Task: estimate the r2SCAN meta-GGA result for B3 Y4 (I4/mmm).
Answer: atomic volume 21.4 Å³ per atom

Task: estimate the r²SCAN+rVV10 result for Mo1 Nb2 O7 (C2/m).
Answer: atomic volume 13.5 Å³ per atom

Q: What does r2SCAN meta-GGA give for Co1 K2 O3 (Cmcm)?
A: The atomic volume is 14.8 Å³ per atom.

Q: What does r²SCAN+rVV10 give for YAgTe2 (P3m1) (no spin)?
A: The atomic volume is 31.3 Å³ per atom.

Q: What does DFT (PBEsol) give for Co2 Rh1 Sb3 (P6_3/mmc)?
A: The atomic volume is 17.1 Å³ per atom.

Q: What does r2SCAN meta-GGA give for Al8 Co2 Fe1 (Immm)?
A: The atomic volume is 13.6 Å³ per atom.

Q: What does r2SCAN meta-GGA give for Cr1 O6 Ru1 Sr2 (Cmc2_1)?
A: The atomic volume is 12.3 Å³ per atom.

Task: estimate the r2SCAN meta-GGA result for Mn2Be (I4/mcm).
Answer: atomic volume 11.7 Å³ per atom

Task: estimate the r2SCAN meta-GGA result for C12 Co1 Cs4 Mg2 Mn1 N12 (P4/mmm).
Answer: atomic volume 17.6 Å³ per atom

Q: What does r2SCAN meta-GGA give for SrRu2SiBi2 (P4mm)?
A: The atomic volume is 25.1 Å³ per atom.

Q: What does r2SCAN meta-GGA give for YAlO3 (Pnma)?
A: The atomic volume is 10.2 Å³ per atom.
As measured, YAlO3 (P63/mmc) has a volume of 12.34 Å³/atom (diffraction).

Q: What does r²SCAN+rVV10 give for I2 O1 W1 (C2/m)?
A: The atomic volume is 25.4 Å³ per atom.

Task: estimate the r2SCAN meta-GGA result for B20 CoGe (P2_13).
Answer: atomic volume 12.1 Å³ per atom

Task: estimate the r2SCAN meta-GGA result for Ba1 Sc2 Sn3 (P-3m1).
Answer: atomic volume 30.1 Å³ per atom

Q: What does r2SCAN meta-GGA give for Ba2 Sc2 Se5 (P-1)?
A: The atomic volume is 29.1 Å³ per atom.

Task: estimate the r²SCAN+rVV10 result for CrTeI (I41md).
Answer: atomic volume 29.4 Å³ per atom

Task: estimate the r²SCAN+rVV10 result for Al1 Ir1 Nb1 Te5 (Pnma).
Answer: atomic volume 26.9 Å³ per atom

Task: estimate the r²SCAN+rVV10 result for Ge1 Pt3 Se5 (Pnma).
Answer: atomic volume 20.2 Å³ per atom

Q: What does r²SCAN+U+rVV10 give for Fe1 I5 Tl3 (Pma2)?
A: The atomic volume is 37.0 Å³ per atom.

Task: estimate the r²SCAN+U result for Li3 Ni2 O6 Ru1 (Fddd).
Answer: atomic volume 9.0 Å³ per atom

Task: estimate the r²SCAN+rVV10 result for Bi6 Sb4 Se15 (P-3) (no spin).
Answer: atomic volume 31.4 Å³ per atom

Q: What does r2SCAN meta-GGA give for Al2 Ba1 O6 Zr1 (P-1)?
A: The atomic volume is 13.5 Å³ per atom.

Task: estimate the r²SCAN+rVV10 result for Ga2GeS (I-42d).
Answer: atomic volume 21.8 Å³ per atom

Q: What does r2SCAN meta-GGA give for Cu1 Sn1 Ti2 (Pmmn)?
A: The atomic volume is 16.7 Å³ per atom.

Task: estimate the r²SCANh result for Hf1 O12 Sn1 W2 Zn2 (P2_12_12).
Answer: atomic volume 11.3 Å³ per atom

Q: What does r2SCAN meta-GGA give for Th2TaOs5B2O2 (I4/mmm)?
A: The atomic volume is 15.2 Å³ per atom.

Task: estimate the r²SCAN+rVV10 result for Y4As2Se3 (C2).
Answer: atomic volume 26.7 Å³ per atom

Q: What does r2SCAN meta-GGA give for Ir5 Si1 Ta2 (Cmc2_1)?
A: The atomic volume is 14.9 Å³ per atom.

Task: estimate the DFT-LDA result for Fe1 Hf2 Rh2 Sn2 (P-4m2).
Answer: atomic volume 17.2 Å³ per atom

Task: estimate the r2SCAN meta-GGA result for Au1 Hf1 In1 O5 (P1).
Answer: atomic volume 13.7 Å³ per atom

Q: What does r2SCAN meta-GGA give for Cu4Si3 (I4/mmm)?
A: The atomic volume is 12.7 Å³ per atom.

Task: estimate the r2SCAN meta-GGA result for Be16 Co3 Fe4 V1 (P-43m).
Answer: atomic volume 8.7 Å³ per atom